First-principles data

Cu6S3SeTe2 (No. 156); DFT-PBE; average volume per atom: 21 Å³/atom
IrTe2 (No. 164), under biaxial strain of +1.5% in the (11-20) plane; r²SCAN+D3(BJ); average volume per atom: 25 Å³/atom [expt.: unstrained IrTe2 (C2): volume = 23.77 Å³/atom (100 K, diffraction)]
Li3Cd (No. 225), uniaxial strain ∥ [111]: +0.75%; PET-OMAD-S (machine-learned potential); average volume per atom: 18 Å³/atom
ordered Si0.125Ge0.875 (No. 215); PET-OMAD-S (machine-learned potential); average volume per atom: 22 Å³/atom
Ga3N2Bi (No. 119); PET-OMAD-S (machine-learned potential); average volume per atom: 17 Å³/atom
pyrochlore Cd2Ta2O7; DFT-PBEsol; average volume per atom: 13 Å³/atom [expt.: volume = 12.71 Å³/atom (diffraction)]
MgLaScO4 (No. 107); DFT-PBE; average volume per atom: 13 Å³/atom
CaPbZrTiO6 (No. 6); MACE-MPA-0+D3(BJ) (machine-learned potential); average volume per atom: 14 Å³/atom
Sc3Al2InN6 (No. 2), P-1 ordering, 36% unlike pairs; DFT-r2SCAN; average volume per atom: 11 Å³/atom
wurtzite AlSb (P63mc); DFT-PBE; average volume per atom: 30 Å³/atom [expt.: AlSb (F-43m): volume = 28.86 Å³/atom (diffraction)]
ordered Sn0.25Ge0.25Si0.5O2 (No. 156); DFT-r2SCAN; average volume per atom: 20 Å³/atom
MgGeN2 (R3m), at 15 GPa; PET-OMAD-S (machine-learned potential); average volume per atom: 11 Å³/atom
V2O5 (No. 55), 10 GPa; PET-MAD-S 1.6 (machine-learned potential); average volume per atom: 10 Å³/atom [expt.: V2O5 (Pmmn) at ambient pressure: volume = 12.65 Å³/atom (diffraction)]
ordered Ge1.5Si1.5N4 (No. 6); PET-OMat-S (machine-learned potential); average volume per atom: 12 Å³/atom
Hf3Zr4N7 (No. 12), under biaxial strain of +3% in the (100) plane; DFT (LDA); average volume per atom: 12 Å³/atom
Zr5CuSn3 (No. 193); PET-OMAD-S (machine-learned potential); average volume per atom: 20 Å³/atom
Au2Ga (No. 139); PBEsol+D3(BJ); average volume per atom: 16 Å³/atom [expt.: Au2Ga (Cmc21): volume = 16.81 Å³/atom (diffraction)]
ordered ZnS0.8Se0.2 (No. 160); DFT-PBE; average volume per atom: 21 Å³/atom
ordered InP0.2As0.8 (No. 82), under biaxial strain of -1% in the (001) plane; r²SCAN+D3(BJ)-ATM; average volume per atom: 27 Å³/atom
ordered In0.5Ga0.5AlO3 (No. 8), under biaxial strain of -2% in the (010) plane; DFT-r2SCAN; average volume per atom: 11 Å³/atom
In3PAs2 (No. 21); GFN1-xTB (tight binding); average volume per atom: 28 Å³/atom
CsGa7 (R-3m); DFT (LDA); average volume per atom: 22 Å³/atom [expt.: volume = 22.97 Å³/atom (diffraction)]
Cs2CoSiO4 (Cmc21), no spin; DFT-PBEsol (remark: doubtful); average volume per atom: 18 Å³/atom [expt.: Cs2CoSiO4 (Cmc21): volume = 18.46 Å³/atom (diffraction)]
ordered Sc0.6Ga0.4N (No. 139), under biaxial strain of +2% in the (100) plane; PET-MAD-S 1.6 (machine-learned potential); average volume per atom: 11 Å³/atom
SiGe2N4 (No. 122), under biaxial strain of -1.5% in the (001) plane; PET-OMat-S (machine-learned potential); average volume per atom: 11 Å³/atom
ordered Ta0.5Nb0.5Co2 (No. 187), under biaxial strain of +0.8% in the (0001) plane; DFT-PBE; average volume per atom: 13 Å³/atom
BN (P-6m2); rev-vdW-DF2; average volume per atom: 9 Å³/atom [expt.: BN (F-43m): volume = 5.91 Å³/atom (diffraction)]
Hg3S2Se (No. 156); PET-MAD-S 1.6+D3(BJ) (machine-learned potential); average volume per atom: 27 Å³/atom
ordered Ta0.5Nb0.5P (No. 187); PET-OMAD-S (machine-learned potential); average volume per atom: 15 Å³/atom
Nb2Se5 (No. 12); DFT-PBE; average volume per atom: 35 Å³/atom
simple cubic Bi (No. 221), 1 GPa; PET-MAD-S 1.6 (machine-learned potential); average volume per atom: 34 Å³/atom [expt.: Bi (R-3m) at ambient pressure: volume = 35.38 Å³/atom (diffraction)]
marcasite-type FeP2 (No. 58); PET-MAD-S 1.6+D3(BJ) (machine-learned potential); average volume per atom: 12 Å³/atom